Benchmark for SrCu2(BO3)2 (I-42m)

Density
- calculated, r2SCAN+U: 4.08 g/cm³
- calculated, DFT-r2SCAN: 4.08 g/cm³
- lab: 4.1 g/cm³ (tetragonal)

C11
- calculated, DFT-r2SCAN: 242 GPa
- calculated, r2SCAN and HSE06: 242 GPa
- lab: 258 GPa (tetragonal, low temperature)

Volume
- calculated, DFT-r2SCAN: 12.3 Å³/atom
- calculated, r2SCAN+U: 12.28 Å³/atom
- lab: 12.21 Å³/atom (100 K, diffraction)